Calculated properties

WMoTe4, sheet, +0.75% uniaxial strain in its plane, at right angles to a shortest lattice vector by HSE06@PBE → theoretical band gap 1.65 eV
CsCaH3 (Pm-3m), +1% biaxial strain in the (111) plane by HSE06@PBE → theoretical band gap 4.22 eV
SnO₂ (P6₂22) by PBE → theoretical band gap 1.80 eV [experiment: SnO2 (tetragonal): band gap = 3.6 eV (bulk value)]
PdNi3Si2 (P-3m1), at 6 GPa by PBE → theoretical band gap 0.00 eV
Cu₃AsSe₃S (R3m), cell parameters taken from Cu₃TaSe₃S by PBEsol → theoretical band gap 0.00 eV
beta′-TaRu, [100] axis strained uniaxially by +3.6% by WC → theoretical band gap 0.00 eV
GaAl2BN4 (P3m1), at 9 GPa by PBEsol → theoretical band gap 3.64 eV
W₂MoSi₆ (C222) by HSE06 → theoretical band gap 0.37 eV
Ga₂AlAs₃ (P3m1) by HSE06@PBE → theoretical band gap 1.24 eV
TiTa₂Nb₂N₅ (C2/m), (010)-plane biaxial strain: +3%, cell clamped out of plane by PBE → theoretical band gap 0.00 eV
ordered BaZr₀.₅Ti₀.₅O₃ (P4/mmm) by PBEsol → theoretical band gap 1.80 eV [experiment: BaZr0.5Ti0.5O3 (alloy, Pm-3m): band gap = 3.3 eV (diffuse reflectance)]
AgH₂AlCO₅ (Imma) by HSE06@PBE → theoretical band gap 4.43 eV
TaNb₅Bi₆ (Cm), cell parameters taken from TaNb₅Sb₆ by PW91 → theoretical band gap 0.00 eV
ordered In₀.₇₅Ga₀.₂₅Se₀.₇₅S₀.₂₅ (P3m1), pressurized to 2 GPa by rVV10 → theoretical band gap 0.16 eV
GeSi₂ (P3m1), [0001] axis strained uniaxially by +2% by PW91 → theoretical band gap 0.52 eV
alpha-Bi₂SeO₅, -0.8% equibiaxial strain in (001) by PBE0 (remark: doubtful: the step to a band edge, which was taken from another method's bands, may not hold here) → theoretical band gap 4.62 eV